| Formula | Symmetry | Case | Functional | Remark | Result | expt. |
|---|---|---|---|---|---|---|
| CrTi | P6₃/mmc | iron-on-chromium substitution, site fraction 1/18 | MACE-MPA-0 (machine-learned potential) | - | ΔE_sub -0.53 eV | - |
| AgS₄Sc₅Se₄ | Imm2 | - | hybrid DFT (HSE06) | - | mass density 3.903 g cm⁻³; average nearest-neighbor distance 2.536 Å; a-axis length 7.738 Å; unit-cell parameter b 7.829 Å; c-axis length 10.91 Å; mean S–neighbor distance (4 nearest neighbors) 2.576 Å | - |
| Se₄TaZr | P3̄m1 | bromine-on-selenium substitution (next to 3 Ta), site fraction 1/16 | rVV10 | - | electronic DOS in a window of about ±0.4 eV centered on the Fermi energy 0.365 states/eV per atom | - |
| InMg₂Rh₃ | Cmmm | - | r²SCAN+rVV10 | - | electronic DOS in a window of about ±0.4 eV centered on the Fermi energy 0.458 states/eV per atom | - |
| Al₂GaPSb₂ | Imm2 | - | vdW-DF-cx | - | me* 0.18 m0 | - |
| Al₃CoNi₂Ru₂ | R3m | neutral ruthenium-on-aluminum antisite (site 2 of 3), calculated in a cell of 32 atoms | hybrid DFT (HSE06) | - | electronic DOS in a window of about ±0.4 eV centered on the Fermi energy 0.225 states/eV per atom; spin polarization ratio near the Fermi energy 5.34 %; net magnetic moment of the simulation cell (spin only) 17.47 μB; maximum local spin moment 2.400 μB | - |
| SSeY | P1 | - | M06-SX | - | computed electronic band gap 2.90 eV | - |
| Cd2HgZn2S5 | Cm | neutral Zn vacancy (site 1 of 2), 30-atom cell | HISS | - | computed largest eigenvalue gap in the neighborhood of the Fermi level 1.952 eV; computed occupied-unoccupied gap 0.000 eV; maximum local spin moment 0.428 μB | - |
| Gd2S3-type scandium(III) oxide | - | - | DFT (r2SCAN) | - | mean atomic volume 10.3 Å^3/atom | Sc2O3 (Ia-3): volume = 11.80 Å³/atom (diffraction) |
| As₃In₈PSb₄ | Pm | neutral arsenic-on-indium antisite (site 8 of 8), pure-element reservoirs, 32-atom supercell | hybrid DFT (HSE06) | doubtful: it includes the strain energy of another functional's geometry | defect formation energy 1.83 eV | - |
| Ga₄N₃P | R3m | neutral phosphorus vacancy, calculated in a cell of 32 atoms | DFT (r2SCAN) | - | mean outward relaxation of the nearest neighbours around the defect -0.197 Å; displacement d_max of the most displaced host atom 0.288 Å | - |
| AgPt | R3̄m | - | r²SCAN+rVV10 | doubtful: it includes the strain energy of another functional's geometry | formation energy from the elements -0.03 eV atom⁻¹ | - |
| GaIn₃Pd₈Sc₂Zn₂ | Immm | - | DFT (PBEsol) | - | formation energy from the elements -0.68 eV atom⁻¹ | - |
| Al₂CrCu | P4/mmm | - | PBEsol+SOC | - | electronic DOS in a window of about ±0.4 eV centered on the Fermi energy 0.568 states/eV per atom; maximum local spin moment 1.786 μB; largest magnitude of the atomic orbital moment μL 0.007 μB | - |
| AgBa₆Mg₅(100) surface | Cmmm | 9.0 Å thin film | HISS | - | computed electronic band gap 0.00 eV | - |
| CsLaTe₂ | R3̄m | - | SevenNet-0 (machine-learned potential) | - | mean atomic volume 44.1 Å^3/atom | - |
| CsKSb3 | Fmmm | Rb substituting for K, 1 in 6 | DFT (r2SCAN) | - | a-axis length 9.292 Å; unit-cell parameter b 10.99 Å; c-axis length 17.68 Å; ⟨d⟩ from the doped site to its 10 NNs 3.884 Å; change in average atomic volume 0.842 % | - |
| Ag₁₀Cu₅Fe | I4mm | distant pair | DFT (r2SCAN) | doubtful: the run may have ended in a false, metastable or unconverged electronic or spin state | pair association energy (negative favors association) 0.159 eV | - |
| F₅Ni | C2/c | - | r²SCAN+D3(BJ) | doubtful: it includes the strain energy of another functional's geometry | formation energy from the elements -1.18 eV atom⁻¹ | - |
| GaI₅Na₄(010) surface | C2/m | 9.1 Å thin film | DFT (r2SCAN) | - | γ_surf 0.21 J/m^2 | - |
| Cu₂SeSiTe₂(010) surface | Cmc2₁ | 10.5 Å thin film | DFT (r2SCAN) | - | ionisation energy 4.90 eV | - |
| AuTa₂ | P1̄ | - | rMS-RPBEl | - | electronic DOS in a window of about ±0.4 eV centered on the Fermi energy 0.778 states/eV per atom | - |
| Sc2PdGa3 | P63/mmc | - | DFT (PBEsol) | without LO-TO splitting | highest Γ-point phonon frequency 283 cm-1 | - |
| B2 uranium monoantimonide(110) surface | - | 15.6 Å thin film | rVV10 | - | magnetic moment 1.50 μB per atom | - |